DFT results

According to r2SCAN, CuK2Cs4Si2O8 (P42/mnm, #136) has an average volume per atom of 19.7 Å^3/atom. Experimentally, it has a volume of 19.41 Å³/atom (diffraction).

According to HSE06, NbYN2 (P63/mmc, #194) has a computed Eg^dir of 0.76 eV and a computed band gap with SOC of 0.35 eV.

At the HSE06 level, HfBa2O4 (I4/mmm, #139) shows a net magnetization of 0.00 μB/atom.

At the HSE06 level, KRbTeO4 (Ama2, #40) shows a computed Eg^dir of 4.72 eV and a computed band gap with SOC of 4.70 eV.

According to r2SCAN, the (001) facet of Cu3PtCa4 (Pmm2, #25) has a surface energy γ of 0.50 J/m^2.

At the r2SCAN+rVV10 level, MgGa2Te2Se2 (C2) shows an average volume per atom of 28.5 Å^3/atom.

At the r2SCAN level, the (110) facet of SnBi12O20 (I23, #197) shows a r2SCAN energy change on adsorption of H2 without dissociation of -0.06 eV.

According to r2SCAN (on a learned potential's structures, which DFT didn't relax again where its forces were small, with any size correction from that potential's own relaxations), Al2Si2O7 (C2/c, #15) has an Em (H_i, 3D) of 1.05 eV.